[rVV10] Ge3Sn2S5Se5 (P3m1) (remark: without LO-TO splitting): maximum zone-center phonon frequency (no LO-TO splitting) = 333 cm^-1
[DFT-PBEsol] chalcopyrite lithium indium ditelluride (remark: without LO-TO splitting): maximum zone-center phonon frequency (no LO-TO splitting) = 329 cm^-1
[DFT-PBEsol] Ag2O3 (silver sesquioxide) (Fdd2) (remark: without LO-TO splitting): maximum zone-center phonon frequency (no LO-TO splitting) = 577 cm^-1
[DFT-PBEsol] ZnS (zinc(II) sulfide) (P3m1), biaxially strained by +2.4% in the (0001) plane, cell otherwise fixed (remark: without LO-TO splitting): maximum zone-center phonon frequency (no LO-TO splitting) = 323 cm^-1 [measured: unstrained ZnS (F-43m): highest zone-centre phonon = 276.9 cm⁻¹ (inelastic neutron scattering at room temperature)]
[DFT-HSE06] ScZr3C (Pm-3m), on the lattice of ScZr3O (remark: without LO-TO splitting): maximum zone-center phonon frequency (no LO-TO splitting) = 566 cm^-1
[DFT-PBEsol] CdSnPSb (I212121) (remark: without LO-TO splitting): maximum zone-center phonon frequency (no LO-TO splitting) = 299 cm^-1
[DFT-r2SCAN] Cu2HgGeS2Te2 (Fmm2), (010) plane strained biaxially by -1.6% (remark: without LO-TO splitting): maximum zone-center phonon frequency (no LO-TO splitting) = 331 cm^-1
[PET-OMat-S (machine-learned potential)] MgGeO3 (magnesium metagermanate) (R32) (remark: without LO-TO splitting): maximum zone-center phonon frequency (no LO-TO splitting) = 683 cm^-1 [measured: MgGeO3 (R-3): highest zone-centre phonon = 719 cm⁻¹ (powder, 293 K, Raman spectroscopy)]
[EAM (force field)] Zr4PdAg (I422) (remark: without LO-TO splitting): maximum zone-center phonon frequency (no LO-TO splitting) = 241 cm^-1
[DFT-HSE06] CaLiYIn (F-43m) (remark: without LO-TO splitting): maximum zone-center phonon frequency (no LO-TO splitting) = 265 cm^-1
[PET-MAD-S 1.6 (machine-learned potential)] BeCdPo2 (Pmn21) (remark: without LO-TO splitting): maximum zone-center phonon frequency (no LO-TO splitting) = 419 cm^-1
[DFT-PBEsol] Ag2HgSiSSe3 (Cm) (remark: without LO-TO splitting): maximum zone-center phonon frequency (no LO-TO splitting) = 475 cm^-1